compound  space group  case  observed  functional  remark  calculated energy gap [eV]
Co2Sn3Pb  Fmm2  at 6 GPa  -  HISS+SOC  -  0.00
CdAsP  I2_12_12_1  -  -  evGW0@PBEsol  -  0.96
K2TiRuC6  Fm-3m  -  -  PBEsol+DMFT  -  0.00
MgZn2S3  P3m1  on the lattice of MgCd2S3  -  CAM-B3LYP  -  5.35
Zn2ZrO4  Imma  -  -  vdW-DF3-opt2  -  2.06
YCuSn  P6_3mc  -  -  DFT (PBEsol)  -  0.00
Al6As5Sb  P3m1  -  -  hybrid DFT (HSE06)  -  1.14
LaIrH6  R-3m  -1.2% biaxial strain in the (11-20) plane  -  hybrid DFT (HSE06)  -  3.45
LiAg2Ga3O6  C2/m  -  -  RS-DDH  -  3.01
Zr2NbIr  Ama2  -  -  hybrid DFT (HSE06)  -  0.00
K2NaLiSe2  P-4m2  -  -  DFT (r2SCAN)  -  2.93
In3GaSe3S  R3m  -  -  HSE06+D3(BJ)  -  1.25
AuLiF6  R-3  on the lattice of AuAgF6  -  PBE0  -  4.88
GaS  R-3m  -0.5% uniaxial strain along [0001]  GaS (3-layer polytype, R-3m): band gap 2.55 eV (film, room-temperature photoluminescence)  GW (G0W0@HSE06)  -  2.73
Zn4SSe3  R3m  -  -  r2SCAN0+SOC  -  3.35
NiAs-type MgSe  P63/mmc  -  MgSe (zinc blende, F-43m): band gap 4.05 eV (300 K)  DD-PBE0  -  3.51
Hf2SnS4TeSe  Cm  +1.12% shear strain between [100] and [010]  -  rVV10  -  0.00
Ta2V4C3  P3m1  on the lattice of Ta2Nb4C3  -  r2SCAN+SOC  -  0.00
IrNiCu  I4mm  -  -  MS0  -  0.00
MgPb3Sn2Te6  P3m1  -  -  r2SCAN+SOC  doubtful: the gap is so narrow that the bands may be crossed or inverted  0.13
CaMgC2N4  P2/m  -  -  revTPSS  -  3.84
Ag2CdSiSe3Te  Cm  -3% biaxial strain in the (100) plane  -  hybrid DFT (HSE06)  -  1.19
KIrS2  P-3m1  -  -  HSE12  -  2.78
Rb2NaRhI4Br2  C2/m  at 2 GPa  -  HISS  -  2.28